Q: What does MACE-MPA-0 (machine-learned potential) give for MgIr4O8 in R3m?
A: The cell volume per atom is 13 A^3/atom.

Task: estimate the DFT (PBEsol) result for FeCoNi in Imm2 (-2% uniaxial deformation along [100]).
Answer: cell volume per atom 11 A^3/atom

Task: estimate the DFT (PBEsol) result for Ti2SiCN2 in P3m1.
Answer: cell volume per atom 9 A^3/atom

In the lab, GaInO3 (P63/mmc) shows a volume of 11.42 Å³/atom (diffraction).
Q: What does SevenNet-0+D3(BJ) (machine-learned potential) give for GaInO3 in Cm?
A: The cell volume per atom is 12 A^3/atom.

Task: estimate the r2SCAN meta-GGA result for Cd2ZnO3 in P-6m2.
Answer: cell volume per atom 14 A^3/atom

Q: What does MACE-MPA-0 (machine-learned potential) give for ordered Ge0.4Si0.6O2 in C2?
A: The cell volume per atom is 22 A^3/atom.

Task: estimate the DFT (PBE) result for LuYCo4 in F-43m (spins alternating (001) planes).
Answer: cell volume per atom 15 A^3/atom

In the lab, GeO2 (P42/mnm) shows a volume of 9.23 Å³/atom (diffraction).
Task: estimate the SevenNet-l3i5 (machine-learned potential) result for GeO2 in P43212.
Answer: cell volume per atom 16 A^3/atom